ordered PbSe₀.₅Te₀.₅ [R3̄m], under biaxial strain of +1.5% in the (0001) plane
functional: GFN1-xTB (tight binding)
lowest ω_opt(Γ) (< 0 if imaginary): -62.05 cm⁻¹

cotunnite HfO2 [Pnma], -3% uniaxial strain along [010], other dimensions held
functional: PBEsol
elastic strain energy: 10.97 meV atom⁻¹
σ_uniaxial (tensile > 0): -12.50 GPa

intermetallic ZrRuNiZn [Pmmm]
functional: r2SCAN
electron-phonon coupling parameter: 0.119
mean free path of electrons at 300 K: 22.20 nm

Fr2Na6Te3Se [Fmm2]
functional: SCAN
hole eff. mass (directional harmonic avg.): 1.466 mₑ

Mg2SiGePSb3 [P1]
functional: optB86b-vdW
enthalpy of formation: -0.11 eV per atom

intermetallic BaPd₂Sn₂ [P1̄]
functional: HSE06
remark: doubtful
V/N: 25.5 Å³ per atom

C16 Zr₂Ni [I4/mcm]
functional: vdW-DF3-opt2
V/N: 17.9 Å³ per atom
lab value: volume 18.32 Å³/atom (diffraction)

intermetallic Hg₄LaCd [P4/mmm], at the lattice parameters of Mg₄LaCd
functional: LDA (VWN)
electronic DOS in a window of about ±0.2 eV centered on the Fermi energy: 0.497 states/eV per atom